First-principles data

Q: What does HSE06 give for a (112̄0)-oriented surface of rhombohedral NaLuS₂ (sodium lutetium sulfide) in R3̄m (thickness t = 7.6 Å)?
A: The electron affinity is 2.2 eV.

Q: What does HSE06@PBE give for a (100)-oriented surface of orthorhombic Cd₂HgSSe₂ in Imm2 (thickness t = 4.3 Å)?
A: The calculated smallest direct gap is 2.386 eV.

Q: What does SCAN give for TiMo in Cmmm?
A: The calculated band gap is 0.0 eV.

Q: What does MACE-MPA-0+D3(BJ) (machine-learned potential) give for a neutral Mo interstitial in Mo2S3Se in P-3m1 (36-atom cell, from the pure elements)?
A: The formation energy is 2.0 eV.

Task: estimate the r2SCAN result for an atomically thin sheet of epsilon-MoO₃ (2 layers thick).
Answer: ionization energy 8.8 eV
In experiments on MoO3 (Pnma), the ionisation energy is 9.5 eV.

Task: estimate the TPSS result for Y4InCu3 in Im-3m (remark: doubtful: it includes the strain energy of another functional's geometry).
Answer: formation energy -0.2 eV per atom

Q: What does PBE give for a neutral Zn-on-Pd antisite in PdZn in R-3m (32-atom cell, Pd-rich) (remark: doubtful: it includes the strain energy of another functional's geometry)?
A: The formation energy is 1.1 eV.

Q: What does PBEsol give for trigonal Zn₆S₂Se₃Te in P3m1?
A: The calculated widest gap near the Fermi level is 0.283 eV and the calculated gap between filled and empty levels is 0.283 eV.

Task: estimate the PBE result for the (110) surface of zinc-blende ZnS in F-43m (7.7 Å film).
Answer: electron affinity 3.7 eV
When it is measured, the electron affinity is 3.8 eV ((110) face, photoemission ionisation energy minus band gap).

Q: What does PBEsol+D3(BJ) give for rhombohedral AgBiS₂ (silver bismuth sulfide) in R3̄m (remark: doubtful: it includes the strain energy of another functional's geometry)?
A: The formation energy is -0.2 eV per atom.
Measurements on AgBiS2 (phase not stated) find a formation enthalpy of -118.6 kJ/mol (298 K, EMF).

Task: estimate the PBEsol result for a neutral In-on-Sc antisite defect (In_Sc) in rhombohedral ScInO₃ (scandium indium oxide) in R3̄ (relative to the pure elements, supercell of 40 atoms).
Answer: formation energy 5.0 eV

Task: estimate the PBEsol result for rock-salt YBi in Fm-3m.
Answer: density of states within about 0.4 eV of the Fermi level 0.167 states/eV per atom

Task: estimate the PBE result for a neutral Al vacancy in Mo6PtAl in Pm-3 (32-atom cell, from the pure elements).
Answer: formation energy 3.8 eV

Q: What does PBE give for a (001)-oriented surface of orthorhombic WCr₂Si₆ (tungsten chromium silicide) in C222 (thickness t = 6.4 Å) (remark: doubtful: it includes the strain energy of another functional's geometry)?
A: The surface energy is 1.8 J/m².

Task: estimate the TPSS result for orthorhombic VNbO₅ (vanadium niobium oxide) in Pmc2₁ (remark: doubtful: it includes the strain energy of another functional's geometry).
Answer: formation energy -2.4 eV per atom

Q: What does PBEsol give for an atomically thin sheet of Zr₃ClF₅?
A: The highest zone-centre vibration of the computed cell is 492.0 cm⁻¹.